First-principles data

Task: estimate the DFT (r2SCAN) result for orthorhombic Pd4Sc3Ge2Si2 (#71).
Answer: calculated band gap 0.00 eV

Q: What does GW (G₀W₀@r2SCAN) give for MgZn2S3 (Cmc21)?
A: The calculated band gap is 4.33 eV.

Q: What does hybrid DFT (HSE06) give for Pt2Te3S (C2/m)?
A: The calculated band gap is 0.00 eV.

Q: What does r2SCAN+rVV10 give for monoclinic Sc2OI3 (#12)?
A: The calculated band gap is 0.49 eV.

Q: What does DFT (r2SCAN) give for orthorhombic Rh8La2As (#38)?
A: The calculated band gap is 0.00 eV.

Q: What does hybrid DFT (HSE06) give for tetragonal AuPd6Rh (#123)?
A: The calculated band gap is 0.00 eV.

Q: What does hybrid DFT (HSE06) give for orthorhombic La2Se2S (#72)?
A: The calculated band gap is 0.96 eV.

Q: What does DFT (r2SCAN) give for hexagonal Ga2FeNb6 (#189)?
A: The calculated band gap is 0.00 eV.

Task: estimate the r2SCAN+U result for Ba2Y2CuPtO8 (Pnma).
Answer: calculated band gap 1.15 eV

Q: What does DFT (r2SCAN) give for monoclinic Zn2Ag3 (#15)?
A: The calculated band gap is 0.00 eV.

Q: What does DFT (r2SCAN) give for cubic barium yttrium niobate (#201)?
A: The calculated band gap is 3.54 eV.
Measurements on Ba2YNbO6 (Fm-3m) find a band gap of 3.8 eV (powder, diffuse reflectance).

Task: estimate the hybrid DFT (HSE06) result for Rb3Pu(AsO4)2 (C2/m).
Answer: calculated band gap 3.32 eV